Simulation summary

crystal	space group	theory	lattice thermal conductivity estimated with the Slack equation at 300 K [W/(m K)]	lab value
monoclinic ScB3O6	#5	Slack's formula on r2SCAN's elastic constants	1.1	-
monoclinic indium antimonate	#14	Slack's formula on r2SCAN's elastic constants	10.25	-
monoclinic Ba4P2O	#14	Slack's formula on r2SCAN's elastic constants	1.9	-
chalcopyrite silver gallium selenide	#122	Slack's formula on r2SCAN+rVV10's elastic constants	0.627	thermal conductivity = 1.2 W/(m K) (295 K)
tetragonal strontium copper tellurate	#87	Slack's formula on r2SCAN+U's elastic constants	5.2	-
LiNbO3-type magnesium metastannate	-	Slack's formula on r2SCAN's elastic constants	18.8	MgSnO3 (phase not stated): thermal conductivity = 0.0761 W/(cm K) (317.3 K, bulk density 5.18 g/cm3, water absorption 0.26%)
perovskite bismuth indate	#33	Slack's formula on r2SCAN's elastic constants	2.64	-
cubic WBe4O7	#216	Slack's formula on r2SCAN's elastic constants	20.88	-
monoclinic neodymium disilicate	#12	Slack's formula on r2SCAN's elastic constants	2.1	Nd2Si2O7 (P41): thermal conductivity = 1.2 W/(m K) (polycrystal, 295 K, steady-state thermoreflectance)
LaMnSbO6	P312	Slack's formula on r2SCAN's elastic constants	6.38	-
rhombohedral lutetium sulfide	#167	Slack's formula on r2SCAN's elastic constants	3.3	-
Ti8O13	P-1	Slack's formula on r2SCAN+U+rVV10's elastic constants	3.08	-
orthorhombic Pt3ZnO6	#65	Slack's formula on r2SCAN+rVV10's elastic constants	3.4	-
rhombohedral HgCaO2	#166	Slack's formula on r2SCAN's elastic constants	0.5	-
Ga4GeSb2Te	I-42m	Slack's formula on r2SCAN+rVV10's elastic constants	7.25	-
orthorhombic calcium hafnate	#62	Slack's formula on r2SCAN's elastic constants	12.39	-
monoclinic Sc2GeTe4	#12	Slack's formula on r2SCAN+rVV10's elastic constants	4.47	-
tetragonal ZnLiCsTe2	#119	Slack's formula on r2SCAN+rVV10's elastic constants	3.6	-
orthorhombic Bi2Ag4O5	#52	Slack's formula on r2SCAN's elastic constants	0.361	-
orthorhombic InZn2PN4	#31	Slack's formula on r2SCAN's elastic constants	9.5	-
monoclinic CuTm2O4	#14	Slack's formula on r2SCAN+U's elastic constants	3.74	-